Simulation summary

Formula, Space group, Case, experiment, Theory, Volume [Å3/atom]
FeSi-type ruthenium monosilicide, "P2_13, no. 198", (001) plane strained biaxially by +1.5%, -, LDA, 13
Bi5Pb, "P-62m, no. 189", P = 1.5 GPa, -, MACE-MPA-0 (machine-learned potential), 31
TiHfGe2, "Cmmm, no. 65", (100) plane strained biaxially by +0.75%, -, PBEsol, 17
Ga2BiN3, "Imm2, no. 44", -, -, PBEsol, 14
TiHfO2, "R-3m, no. 166", P = 10 GPa, -, PBEsol, 10
CuNi2O3, C2/m, -0.8% uniaxial strain along [001], -, SevenNet-l3i5 (machine-learned potential), 9
ScYN2, "R-3m, no. 166", -, -, PBEsol, 13
hcp titanium, -, -, volume = 17.66 Å³/atom (diffraction), revTPSS, 17
HgHF, "F-43m, no. 216", -, -, PBE+rVV10L, 14
KLiNb2O6, R3, -, -, r2SCAN, 13
GaIn3N4, "P3m1, no. 156", -, -, optB88-vdW, 15
SnHfSr2O6, "P4/mmm, no. 123", P = 4.5 GPa, -, PBE, 14
WHfCN, "P3m1, no. 156", -, -, PBE, 11
Si3C2Sn, "I-4m2, no. 119", P = 5 GPa, -, PBE, 15
Cd2SeTe, "P3m1, no. 156", -, -, Stillinger-Weber (force field), 31
Al2GeSiO7, "Cm, no. 8", -, -, PBEsol, 11